Crystal, Symmetry, Case, Method, Remark, Result, experiment
Pb2F3Cl, R3m, -, PBEsol, doubtful, harmonic average of the effective mass of holes over crystal directions 2.425 m_0, -
KCd4P3, R-3m, "+3% biaxial strain in the (0001) plane, other dimensions held", PBEsol, -, calculated Eg 0.00 eV, -
GaAl2Sb3, P3m1, -, PBE+D3(BJ), -, elastic stiffness coefficient c33 105.6 GPa; elastic stiffness coefficient c44 27.34 GPa, -
Hf2N2O, Cmc21, -, PBE, -, mass per unit volume 6.554 g/cm³; nearest-neighbor distance averaged over all atoms 1.986 Å; lattice parameter along the a axis 10.92 Å; lattice parameter b 6.383 Å; cell parameter along the c axis 5.829 Å; mean Hf-site bond distance (CN = 4) 2.025 Å, -
Mo4Cr2TlO17, P-3m1, -, PBE+U, -, ΔHf -1.85 eV/atom, -
MgCoO2, Pmn21, -, HSE06, not the ground state, total magnetic moment per atom 0.75 Bohr magnetons per atom, -
ZrSiN2O, Cc, keeping the GeSiN2O lattice, PBEsol, -, nearest-neighbor distance averaged over all atoms 1.703 Å; mean Zr-site bond distance (CN = 4) 2.048 Å, -
cubic double perovskite Sr2CrReO6, -, ε_biax = -3.6% in the (111) plane, PBEsol, doubtful, lattice parameter along the a axis 7.671 Å; mass per unit volume 7.520 g/cm³; nearest-neighbor distance averaged over all atoms 2.052 Å; minimum first-shell distance around Sr 2.647 Å; maximum first-shell bond length around strontium 2.798 Å; εzz (z normal to the (111) plane) 3.375 %, "unstrained Sr2CrReO6 (Fm-3m): a = 7.815 Å (powder, X-ray diffraction)"